Cu3Nb2N3S [Cmcm, No. 63]; r²SCAN+rVV10; mean atomic volume 11.6 Å3/atom
(110)-oriented TaMnAl surface [Cmcm, No. 63]; DFT-r2SCAN; E_surf 2.47 J m-2
AlSi3 [P-1, No. 2]; DFT-r2SCAN; enthalpy of formation 0.08 eV atom⁻¹
IrSe2 [Pa-3, No. 205]; r²SCAN+rVV10; crystal density 10.60 g/cm^3; E_coh per atom 4.63 eV atom⁻¹; electronic DOS g(EF) 0.928 per eV per atom
FeAl2Si2 [C2/m, No. 12]; DFT-r2SCAN; spin-spiral energy gain over the lowest collinear state 0.0 meV per magnetic atom; relative reduction in the energy cost of a spin twist due to competing magnetic couplings 10 %; angular deviation δθ from collinearity for the nearest twisted spin pair in the magnetic spiral 0.00 °; spin-spiral rotation angle per unit length 0 ° per nm
Hf3FeCo2N [Fd-3m, No. 227], double counting: fixed, kelvin: 600; r²SCAN+DMFT at 600 K with a fixed double counting, paramagnetic; DMFT bandgap Eg in the PM phase 0.0 eV; maximum single-axis long-lived local moment of the paramagnetic phase from DMFT 0.90 Bohr magnetons; maximum instantaneous local moment along a single axis (DMFT) 2.01 Bohr magnetons
rock-salt ScAs [Fm-3m]; DFT-r2SCAN; computed bandgap 0.00 eV; vs experiment: band gap 0 eV (metallic, no gap)
Ga2CrO5 [C2/m, No. 12]; r²SCAN+U (remark: the magnetic order is undecided); max. atomic moment 1.96 Bohr magnetons; Js 0.29 T; abs(P(EF)) 100 %; energetic preference for ferromagnetism over the lowest-lying alternative ordering 0.0 meV per magnetic atom
DyNiSb2 [P4/nmm, No. 129]; DFT-r2SCAN; enthalpy of formation -0.75 eV atom⁻¹
AgTiO(PO4) [Pnna], no spin; r²SCAN+rVV10; mean atomic volume 12.8 Å3/atom
CoNi2Be3 [P63/mmc]; DFT-r2SCAN; mean atomic volume 9.0 Å3/atom
GeO2 [Fd-3m, No. 227]; DFT-r2SCAN; ε_elec from r2SCAN 3.41; vs experiment: GeO2 (P42/mnm): electronic permittivity 4.1 (in the basal plane)
GaNbMoO7 [Cm], no spin; r²SCAN+rVV10; computed minimum vertical gap between the valence and conduction bands 1.87 eV
Ca2PbTe3 [Immm, No. 71], light: 638, lifetime: 1, gap: G0W0, bands: semilocal; a photovoltaic cell's simulation (drift-diffusion, with G0W0's gap and AMSET on r²SCAN's bands); ηPV (638 nm laser illumination) 0.00 %
Hf2Ag3B3 [Cmcm, No. 63]; DFT-r2SCAN; mean atomic volume 13.4 Å3/atom
RhSiSe3Cl [P3m1, No. 156]; r²SCAN+rVV10; computed bandgap 0.75 eV